| formula | space group | system | functional | remark | computed energy band gap [eV] | experiment |
|---|---|---|---|---|---|---|
| LaO2(010) surface | No. 12 | film 6.1 angstroms in thickness | MVS | - | 2.88 | - |
| MnTaTi2(110) surface | No. 123 | film 12.6 angstroms in thickness | HSE06 | - | 0.00 | - |
| AuSr2O2Cl | No. 166 | - | HSE06 | - | 3.95 | - |
| scheelite-type ZnSrF4 | - | - | GLLB-SC | - | 9.25 | - |
| RbBeF3 | P212121 | - | HSE06 | - | 8.88 | - |
| Rh3W(10-10) surface | No. 194 | film 9.4 angstroms in thickness | r2SCAN | - | 0.00 | - |
| BiSnNi | No. 166 | - | HSE06 | - | 0.00 | - |
| Zn2CdMgTe4 | No. 8 | - | GW (G₀W₀@r²SCAN) | - | 2.06 | - |
| Sr8N4O | F-43m | - | r2SCAN | - | 0.58 | - |
| PtFe2Mn(100) surface | No. 139 | film 3.6 angstroms in thickness | HSE06 | not the ground state | 0.00 | - |
| Ag2TeS(100) surface | No. 36 | film 8.9 angstroms in thickness | r²SCAN+rVV10 | - | 1.09 | - |
| Ru2BaAs2 | - | slab model of the (101) surface, ca. 8 Å thick, in the ordered crystal's own setting, outermost As sites occupied by Sb | PBEsol | - | 0.00 | - |
| CuPd(11-20) surface | No. 166 | film 9.4 angstroms in thickness | r2SCAN | - | 0.00 | bulk CuPd (Pm-3m): band gap 0 eV (metallic, no gap) |
| Y2Ga2Se | R-3m | - | HSE06 | - | 0.00 | - |
| Pd11NiCo2Sb2 | No. 139 | - | SOGGA11 | - | 0.00 | - |
| Ni4Pd3(11-20) surface | No. 160 | film 6.6 angstroms in thickness | r2SCAN | - | 0.00 | - |
| Pt3Ti | - | slab model of the (100) surface, thickness ~8 Å, Ni replacing the outermost Pt atoms | HSE06 | - | 0.00 | - |
| Sc2Te3 | No. 12 | - | PBEsol | - | 0.00 | - |
| YFBr2 | No. 194 | - | HSE06+D3 | - | 5.11 | - |
| NiAu6Cu5 | Immm | (001) surface, 11.9 Å film | HSE03 | - | 0.00 | - |
| SnIrSc | No. 189 | - | PBEsol | - | 0.00 | - |
| Cr2ScTe4(010) surface | No. 12 | film 9.9 angstroms in thickness | PBEsol | - | 0.00 | - |
| AgScAs2 | - | slab model of the (101) surface, film thickness ~11 Å, plane indexed on the ordered lattice | TASK | - | 0.00 | - |
| CoHfSi3(100) surface | No. 65 | film 7.6 angstroms in thickness | PBEsol | - | 0.00 | - |
| Pd8AgZn2 | C2/m | (100) surface, 6.5 Å film | optPBE-vdW | - | 0.00 | - |
| CaBa2F6(010) surface | No. 71 | film 5.9 angstroms in thickness | HSE06 | - | 7.48 | - |
| Cs2KI3 | - | (11-20) film, about 10 Å thick ({110} on the underlying cubic axes), with Na for the outermost Cs | SG4 | - | 3.09 | - |
| UAu2Al2 | Cmme | (110) surface, 4.3 Å film | r2SCAN | not the ground state | 0.00 | - |
| Pt3V | - | slab model of the (001) surface, ~9 Å thick ({0001} of the parent hexagonal lattice), outermost Pt replaced by Ni | r2SCAN | doubtful | 0.00 | - |
| TiAgLiK2S4 | No. 1 | - | M11 | - | 5.85 | - |
| Cu3Si2 | R-3m | - | r2SCAN | - | 0.00 | - |
| AgAl | P4/mmm | (100) surface, 12.8 Å film | rMS-RPBEl | - | 0.00 | - |